Computed values

Compound  Symmetry  System  Method  Remark  Result  experiment
monoclinic LaPt$_2$Ge$_2$  P2$_1$/c  (3 0 2)-oriented surface  r²SCAN  -  surface formation energy 1.13 J m-2  -
Nb$_6$RhAu  Pm$\bar{3}$  (1 1 1)-oriented surface  GGA-PBEsol  -  work function φ 4.00 eV  -
CaMg$_2$Pt  Cmcm  (0 1 0)-oriented surface  r²SCAN  -  work function φ 2.79 eV  -
rock-salt CaSe  Fm$\bar{3}$m  -  r2SCAN+rVV10  -  calculated energy band gap 2.45 eV  band gap = 3.85 eV
Ga$_2$SiTe  I$\bar{4}$2d  Ru$_{Ga}$ defect  the study of a defect in HSE06 (with r2SCAN's lattice and size correction)  -  HSE06 donor ionization energy 1.14 eV; HSE06 defect acceptor level above the VBM 0.86 eV; deepest defect energy level above the VBM or below the CBM, whichever is closer (DFT-HSE06) 0.60 eV  -
MgVO3  Cmcm  (111) surface  r²SCAN  -  r2SCAN E$_{ads}$(H$_2$, molecular) -0.11 eV  -
NaLaMgTeO$_6$  P2$_1$/m  -  a fit to the RPA's screening (on r2SCAN's bands)  -  inverse screening length μ 1.42 Å⁻¹  -
BaZn2O3  Immm  -  a search for surface states (r2SCAN)  may differ on a face or cut of like energy  calculated energy depth to which empty surface states extend into the bandgap 0.04 eV; calculated extension of filled surface states into the gap from the valence band edge 0.00 eV; calculated energy range of the band gap covered by surface states 0.04 eV  -